- CsSnF3 in Pm-3m: PET-OMat-S (machine-learned potential) longitudinal speed of sound in a polycrystal 3.718 km/s, transverse speed of sound in a polycrystal 1.917 km/s, elastic Debye temperature 227.5 K
- B20 FeSi: SevenNet-l3i5 (machine-learned potential) longitudinal speed of sound in a polycrystal 6.641 km/s, transverse speed of sound in a polycrystal 3.297 km/s, elastic Debye temperature 495.1 K; vs experimental value: Debye temperature = 680 K (single crystal, from elastic constants, from measured low-temperature elastic constants)
- RuPb2TaO6 in Fm-3m, cubic: SevenNet-l3i5 (machine-learned potential) longitudinal speed of sound in a polycrystal 5.216 km/s, transverse speed of sound in a polycrystal 2.657 km/s, elastic Debye temperature 375.0 K
- SC16 AlAs: PBEsol longitudinal speed of sound in a polycrystal 5.623 km/s, transverse speed of sound in a polycrystal 3.235 km/s, elastic Debye temperature 388.4 K; vs experimental value: AlAs (F-43m): longitudinal speed of sound = 5.7 km/s (approximate, derived from GaAs/AlAs superlattice line frequencies with elastic model, along growth axis, Raman folded acoustic phonons); AlAs (sphalerite, F-43m): Debye temperature = 417 K
- TaSi3Ge4 in P-43m, cubic: PET-OMat-S (machine-learned potential) longitudinal speed of sound in a polycrystal 4.584 km/s, transverse speed of sound in a polycrystal 2.331 km/s, elastic Debye temperature 272.5 K
- Hf3SiO8 in P-43m: MACE-MPA-0+D3(BJ) (machine-learned potential) longitudinal speed of sound in a polycrystal 6.366 km/s, transverse speed of sound in a polycrystal 3.209 km/s, elastic Debye temperature 490.4 K
- La3InB in Pm-3m, cubic: PET-OMat-S (machine-learned potential) longitudinal speed of sound in a polycrystal 3.338 km/s, transverse speed of sound in a polycrystal 1.715 km/s, elastic Debye temperature 183.4 K
- L12 ScIn3: PBEsol longitudinal speed of sound in a polycrystal 3.725 km/s, transverse speed of sound in a polycrystal 1.921 km/s, elastic Debye temperature 228.2 K
- HfCuAl in F-43m, cubic: PET-OMat-S (machine-learned potential) longitudinal speed of sound in a polycrystal 4.795 km/s, transverse speed of sound in a polycrystal 2.671 km/s, elastic Debye temperature 338.7 K
- MgZnSc4O8 in F-43m, cubic: rigid-ion Morse (force field) longitudinal speed of sound in a polycrystal 8.108 km/s, transverse speed of sound in a polycrystal 4.291 km/s, elastic Debye temperature 625.0 K
- InSe in P6_3/mmc, hexagonal: vdW-DF-cx longitudinal speed of sound in a polycrystal 3.684 km/s, transverse speed of sound in a polycrystal 1.992 km/s, elastic Debye temperature 224.0 K; vs experimental value: InSe (hexagonal): Debye temperature = 190 K
- zinc blende CdS: PET-OMAD-S (machine-learned potential) longitudinal speed of sound in a polycrystal 4.121 km/s, transverse speed of sound in a polycrystal 1.855 km/s, elastic Debye temperature 213.7 K; vs experimental value: CdS (P63mc): longitudinal speed of sound = 4.5 km/s (300 K), transverse speed of sound = 1.8 km/s (300 K), Debye temperature = 219 K
- L12 TaIr3 in Pm-3m, cubic: MACE-MPA-0 (machine-learned potential) longitudinal speed of sound in a polycrystal 5.751 km/s, transverse speed of sound in a polycrystal 3.267 km/s, elastic Debye temperature 437.4 K
- MoNbCo4 in F-43m: MACE-MPA-0 (machine-learned potential) longitudinal speed of sound in a polycrystal 5.655 km/s, transverse speed of sound in a polycrystal 2.687 km/s, elastic Debye temperature 388.8 K
- LiH in Fm-3m, cubic: PET-MAD-S 1.6 (machine-learned potential) longitudinal speed of sound in a polycrystal 10.62 km/s, transverse speed of sound in a polycrystal 7.144 km/s, elastic Debye temperature 1161 K; vs experimental value: longitudinal speed of sound = 10.05 km/s (polycrystal, 298 K, 7Li isotope, ultrasound), transverse speed of sound = 7.18 km/s (polycrystal, 298 K, 6Li isotope, ultrasound), Debye temperature = 1190 K (calorimetric, 7Li isotope, low-temperature value)
- PdSi in Pm-3m, cubic: PBE longitudinal speed of sound in a polycrystal 4.865 km/s, transverse speed of sound in a polycrystal 1.780 km/s, elastic Debye temperature 247.2 K